Computed values

| compound | space group | case | method | average volume per atom [Å3/atom] | lab value |
|---|---|---|---|---|---|
| monoclinic TaMo2W3Al2 | C2 | (001) biaxial strain, ε = -1% | PET-OMat-S (machine-learned potential) | 16 | - |
| Zr3TiS8 | R-3m | - | HSE06+D3 | 23 | - |
| triclinic C10H9N3 | P-1 | - | rVV10 | 10 | volume = 10.40 Å³/atom (200 K, diffraction) |
| Al4PBiSb2 | I-42m | - | r2SCAN | 28 | - |
| cubic LiZrRhSn | F-43m | - | PBEsol | 16 | - |
| C4S6 | P21/c | at 1.5 GPa | r2SCAN+D4 | 17 | - |
| monoclinic SiSSe | P21/c | [001] axis strained uniaxially by -2% | rev-vdW-DF2 | 25 | - |
| tetragonal PtPdAuGa | P4mm | - | optB86b-vdW | 15 | - |
| Pd6Au5Ag | P2/m | - | EAM (force field) | 16 | - |
| corundum-type In2O3 | - | [1-100] axis strained uniaxially by -3% | HSE06 | 13 | unstrained In2O3 (R-3c): volume = 12.61 Å³/atom (diffraction) |
| rhombohedral PdCo2RhO6 | R3 | R3 ordered phase, 50% dissimilar pairs | PBEsol | 10 | - |
| Ge5Si4C | Imm2 | +3% biaxial strain in the (001) plane | PBEsol | 20 | - |
| AgIn2AsSe2 | I-4m2 | - | optB88-vdW | 29 | - |
| Bi2O3 | R3m | - | r2SCAN+rVV10 | 18 | Bi2O3 (P-421c): volume = 16.91 Å³/atom (diffraction) |
| tetragonal InAl4AsSb4 | I-4 | at 1 GPa | PBEsol | 28 | - |
| trigonal GaPbIO6 | P312 | - | B3LYP | 14 | - |
| Pd4NiAgSn2 | Pmmm | - | r2SCAN | 16 | - |
| Co5Ir | P4/mmm | - | OFR2 | 11 | - |
| monoclinic Zr4NiPt3Ge4 | Pm | - | r2SCAN | 17 | - |
| trigonal TaSnSSe3 | P3m1 | - | rev-vdW-DF2 | 23 | - |
| rhombohedral Mn4GaSn3 | R3 | - | PBEsol | 16 | - |
| tetragonal SnSe | I4/m | (001) biaxial strain, ε = +0.8% | PBEsol | 32 | unstrained SnSe (Fm-3m): volume = 27.27 Å³/atom (diffraction) |
| rhombohedral Zn3InBiSe6 | R3 | - | PBEsol | 26 | - |
| hexagonal Au2Sb3 | P63/mmc | - | r2SCAN | 25 | - |